Computed values

PBE+U predicts that Ni3AsO4F3 (R3) has a maximum local spin moment of 1.820 Bohr magnetons. r2SCAN+rVV10 gives Ni3SO6 (R3, no. 146) (remark: not the ground state) a maximum local spin moment of 1.635 Bohr magnetons. PBE+U predicts that HfTi2VO8 (P2) (+1.6% biaxial strain in the (010) plane) has a maximum local spin moment of 1.005 Bohr magnetons. PBE predicts that Co4Pt2PdNiO8 (C2/m, no. 12) (remark: doubtful) has a maximum local spin moment of 0.510 Bohr magnetons. PBE predicts that ZnMnCl2Br2 (C2/m, no. 12) has a maximum local spin moment of 4.322 Bohr magnetons. r²SCAN predicts that CoMgO2 (R-3m, no. 166) has a maximum local spin moment of 2.571 Bohr magnetons. PBEsol predicts that chromia (Cr2O3) (R-3c, no. 167) (+2.25% axial strain along [11-20] at fixed cross-section) has a maximum local spin moment of 2.153 Bohr magnetons, a strain energy per atom of 4.458 meV atom⁻¹ and a uniaxial stress (+ tensile, − compressive) of 6.798 GPa. As measured, unstrained Cr2O3 (R-3c) has an ordered moment of 2.48 μB (for Cr, by spherical neutron polarimetry). PBE+U predicts that Mn4Cu3BaO12 (Im-3, no. 204) has a maximum local spin moment of 3.810 Bohr magnetons. PBE gives Fe2V3Si3 (Cmcm, no. 63) a maximum local spin moment of 0.000 Bohr magnetons. PBEsol gives NbVO4 (P21, no. 4) (remark: doubtful) a maximum local spin moment of 1.315 Bohr magnetons. vdW-DF-cx predicts that BiFeSrBaO6 (F-43m, no. 216) (uniaxially strained by +1% along [110]) (remark: not the ground state) has a maximum local spin moment of 2.428 Bohr magnetons. PBEsol predicts that MoFeB (P-62m) (on the lattice of NbFeB) (remark: doubtful) has a maximum local spin moment of 1.152 Bohr magnetons.